Simulation summary

r2SCAN+rVV10 predicts that TlTaS3 (space group Pnma, #62) has an average effective mass of the heavier carrier of 1.13 m_0.
r2SCAN meta-GGA gives NaSrNiGe (space group Cmcm) a ΔHf of -0.36 eV/atom.
r2SCAN meta-GGA predicts that CsBaSb (space group P6_3/mmc, #194) has an atomic volume of 42.5 Å3/atom.
r2SCAN meta-GGA gives K2TaSbO6 (space group R3) a ΔHf of -2.30 eV/atom.
r2SCAN meta-GGA gives LiOH (space group P4/nmm, #129) a total magnetic moment per atom of 0.00 μ_B/atom.
r2SCAN+rVV10 with independent particles and HSE06's gap predicts that Tc4O11F6 (space group P-1, #2) has an independent-particle electronic dielectric constant of 4.85, a polarization anisotropy of the absorption onset of 0.36 eV, a theoretical maximum solar cell efficiency for a film 500 nm thick of 14.1 % and an absorption coefficient at 589 nm of 0.00 per μm.
DFT-LDA gives Ti3Mo3Ir2 (space group R32, #155) a computed E_gap of 0.00 eV.
r2SCAN+rVV10 predicts that Cr2Se2BrCl (space group Pmm2) has a crystal density of 4.64 g/cm³, an energy above the lowest-energy combination of other phases of 17 meV/atom and a cohesive energy of 3.67 eV/atom.
HSE06 hybrid DFT predicts that tetragonal BaO2 (space group I4/mmm, #139) has a computed E_gap of 3.72 eV.
r2SCAN meta-GGA predicts that Li9Y (space group R-3m, #166) has a ΔHf of 0.06 eV/atom.
HSE06 with spin-orbit coupling gives SeI2 (space group P42/mnm) a signed inversion gap at the HSE06 level (positive if normal, negative if inverted) of 1.97 eV, a HSE06+SOC band gap of 1.36 eV and a topological gap (HSE06) of 0.00 eV.
r2SCAN meta-GGA predicts that Li8PbO6 (space group R-3, #148) has a crystal density of 4.33 g/cm³, an energy above the lowest-energy combination of other phases of -7 meV/atom and a cohesive energy of 4.01 eV/atom.
HSE06 hybrid DFT gives RaPbW2O8 (space group C2, #5) a computed Eg (direct) of 5.26 eV.
r2SCAN with the coupling to phonons predicts that MoZnAl2 (space group I4/mmm, #139) has a r2SCAN Sommerfeld coefficient of 4.12 mJ/(mol K²).
r2SCAN meta-GGA gives GaBr2O4(ClO2) (space group P2_1, #4) a crystal density of 3.41 g/cm³, an energy above the lowest-energy combination of other phases of 329 meV/atom and a cohesive energy of 2.61 eV/atom.
r2SCAN meta-GGA gives CuScS2 (space group P3m1, #156) an electron effective mass in the lightest direction of 0.805 m_0, an effective electron mass mn* in the direction of largest mass of 1.002 m_0, a DOS effective mass of electrons mde of 2.227 m_0, a splitting between the lowest and next conduction bands at the conduction band minimum of 1.68 eV, a smallest principal effective mass of holes of 0.778 m_0 and a largest principal effective mass of holes of 0.885 m_0.
r2SCAN, harmonic gives Rh2Sb (space group Pnma, #62) (element: Sb) a lowest Γ-point optical phonon frequency (r2SCAN, negative if imaginary) of 64 cm-1, a highest optical phonon frequency at the Gamma point calculated with r2SCAN without LO/TO splitting of 229 cm-1, a softest cell-doubling zone-boundary phonon in r2SCAN (imaginary frequencies given as negative) of 40 cm-1, a max. imag. phonon freq. (r2SCAN, listed as negative, 0 if none) of 0 cm-1, a highest lattice vibrational frequency from the r2SCAN meta-GGA of 235 cm-1 and an average phonon frequency (r2SCAN) of 146 cm-1.
isotropic Eliashberg theory in PBEsol gives Ti2GaN (space group P6_3/mmc, #194) a superconducting transition temperature from isotropic Eliashberg theory of 0.0 K.
r2SCAN+rVV10 predicts that orthorhombic CuS (space group Cmcm) has an atomic volume of 16.5 Å3/atom. In the lab, CuS (Cmcm) shows a volume of 16.71 Å³/atom (8 K, diffraction).
HSE06 hybrid DFT predicts that SnGeCl2F2 (space group Pc, #7) has a computed E_gap of 4.56 eV.
r2SCAN meta-GGA gives ScNi2Ga (space group Fm-3m) a ΔHf of -0.56 eV/atom.
r2SCAN meta-GGA predicts that TiOsP (space group P-62m, #189) has an atomic volume of 13.8 Å3/atom.
r2SCAN meta-GGA predicts that LiCa4N2F3 (space group C2/m) has a ΔHf of -2.43 eV/atom.
r2SCAN+rVV10 gives Pb3O2(CO3) (space group Pnma, #62) a crystal density of 8.30 g/cm³, an energy above the lowest-energy combination of other phases of 9 meV/atom and a cohesive energy of 4.89 eV/atom.